PET-MAD-S 1.6 (machine-learned potential) gives ZB indium phosphide (+0.75% (001) biaxial strain) a mean atomic volume of 26 Å³ per atom. In experiments on unstrained InP (F-43m), the volume is 25.03 Å³/atom (diffraction). r²SCAN+D3(BJ) gives rock-salt barium sulfide (Fm-3m) (+1% (001) biaxial strain) a mean atomic volume of 33 Å³ per atom. As measured, unstrained BaS (Fm-3m) has a volume of 32.58 Å³/atom (diffraction).